Al2CoMn [#139]; DFT (r2SCAN); shear modulus 84 GPa; Young's modulus 210 GPa
BaSnS3 [Pnma]; r²SCAN+rVV10; net moment 0.0 μB per atom
Ga5TiO4 [P-1]; DFT (r2SCAN); volume 15 Å³ per atom
YThCrCoSi4 [Pmmn], (100) surface; DFT (r2SCAN); surface energy 1.8 J/m²
Mo5Cr2LuO12 [#146]; r²SCAN+U; bulk modulus 197 GPa
CoMn3Si4 [#146]; DFT (r2SCAN); density 6.07 g/cm³; cohesive energy 4.47 eV/atom; states at Fermi level 0.366 per eV per atom
Sc3Ge [#194]; DFT (r2SCAN); density 4.21 g/cm³; energy above competing phases 140 meV/atom; cohesive energy 4.46 eV/atom; states at Fermi level 0.47 per eV per atom
Ti2ON2 [P1]; r²SCANh; calculated band gap 1.9 eV
Mo7Si3 [#10], ISPIN = 1; DFT (r2SCAN); energy of formation -0.2 eV per atom
OsTm5Te4 [#87]; r²SCAN+rVV10 (remark: 4f moments left out); largest atomic moment 0.05 μB; size of the spin polarisation at Fermi level 72 %
TiAlSc16Fe3Cu15O38N [#8]; r²SCAN+U; density 4.55 g/cm³; energy above competing phases 57 meV/atom
SiO2 [#12], ISPIN = 1; r²SCAN+rVV10; calculated least direct gap 6.12 eV [measured: SiO2 (P42/mnm): optical gap 8.75 eV (single crystal, 290 K, optical absorption threshold)]
Sn3Sc4O12 [#2]; r²SCAN+rVV10; volume 12 Å³ per atom
FeMnC [#186], (20-21) surface, ISPIN = 1; DFT-PBEsol; surface energy 3.4 J/m²
TlBiTeSe [R-3m]; r²SCAN+rVV10; density 8.04 g/cm³; energy above competing phases 7 meV/atom; cohesive energy 2.94 eV/atom
ZnCO3·5H2O [#14]; r²SCAN+rVV10; density 2.18 g/cm³; energy above competing phases 9 meV/atom; cohesive energy 3.97 eV/atom
Zr3MoN5 [Pnma]; DFT (r2SCAN); energy of formation -1.5 eV per atom
Co6CrTi3Si2 [#156], (01-12) surface; DFT (r2SCAN); surface energy 2.5 J/m²
MgPtSn2 [P3m1]; DFT (r2SCAN); volume 24 Å³ per atom
CdCuO2 [#14]; r²SCAN+U; net moment 0.2 μB per atom
Fe10CoMg4O20 [#15]; r²SCAN+U; largest atomic moment 3.96 μB; magnetisation 0.22 T; lead of parallel spins over the best other order -190 meV per magnetic atom
SnMnMg2O6 [#193]; r²SCAN+U+rVV10; energy of formation -2.2 eV per atom
W2BaTe5 [#2]; DFT (r2SCAN); net moment 0.0 μB per atom
Sn3MoAs6 [#4]; r²SCAN+rVV10; energy of formation -0.1 eV per atom